DFT results

compound; space group; case; functional; volume per atom [Å3/atom]; experiment
TaAu2; Immm; -; DFT-r2SCAN; 17.1; -
Tm-In compound Tm13In2; P-1; -; DFT-r2SCAN; 29.1; -
CaTi4N6 (calcium titanium nitride); C2/m; -; DFT-r2SCAN; 11.0; -
Nd4Ga2O9 (neodymium gallium oxide); P21/c; -; DFT-r2SCAN; 15.6; -
ZnCu2SiSe2S2; Pc; -; DFT-HSE06; 19.9; -
Sc-Cu-Ga compound Sc3CuGa2; Cmcm; -; DFT-r2SCAN; 18.8; -
Al3BC3; P63cm; -; DFT-r2SCAN; 11.4; -
Rh3SbTe; Cmcm; -; r2SCAN+rVV10; 17.7; -
AgCuIn2Sn2S8; C2221; -; r2SCAN+rVV10; 21.4; -
MgC20N2F28; P-1; -; r2SCAN+rVV10; 11.2; volume 11.85 Å³/atom (100 K, diffraction)
La5As4Te; Immm; -; r2SCAN+rVV10; 30.2; -
CaSc2Se4 (calcium scandium selenide); Fd-3m; -; r2SCAN+rVV10; 27.1; -
Ga4CdAs4S; I-4; -; DFT-r2SCAN; 23.3; -
Cd2TeSe; P-4m2; -; DFT-HSE06; 32.0; -
YSc3O6 (yttrium scandium oxide); Ia-3; -; DFT-r2SCAN; 12.6; -
PbMg15Zn16S32 (lead magnesium zinc sulfide); I-4m2; -; r2SCANh; 21.4; -
pentaniobium trisilicide (Nb5Si3); I4/mcm; -; DFT-PBEsol; 15.8; volume 16.03 Å³/atom (diffraction)
Ti32C24N8Cl; Cm; spin-paired calculation; DFT-r2SCAN; 10.1; -
La-Ga-Al compound LaGaAl; I41md; -; DFT-r2SCAN; 24.6; -
Ca2MgO3 (calcium magnesium oxide); P-3m1; -; DFT-HSE06; 12.2; -
GaCuGeTe4; I-4; -; r2SCAN+rVV10; 28.9; -
MgZn3O4; Pmn21; -; DFT-r2SCAN; 11.8; -
Mg2ZnP2; P3m1; -; DFT-HSE06; 18.4; -
Y6WO12 (yttrium tungsten oxide); R-3; -; r2SCAN+rVV10; 13.4; volume 13.48 Å³/atom (diffraction)